TbCuAs2 (P4/nmm): calculated and measured properties

Volume
- calculated, SevenNet-l3i5 (machine-learned potential): 18.96 Å³/atom
- calculated, r2SCAN meta-GGA: 18.71 Å³/atom
- calculated, DFT (PBE): 19.01 Å³/atom
- calculated, DFT (PBEsol): 17.92 Å³/atom
- measured: 18.83 Å³/atom (293 K, diffraction)

Lattice constant c
- calculated, DFT (PBEsol): 9.516 Å
- measured: 9.867 Å (ZrCuSi2 type, 11 K, high-resolution neutron powder diffraction)
- measured: 9.901 Å (powder X-ray diffraction)

Lattice constant a
- calculated, DFT (PBEsol): 3.881 Å
- measured: 3.901 Å (293 K, diffraction)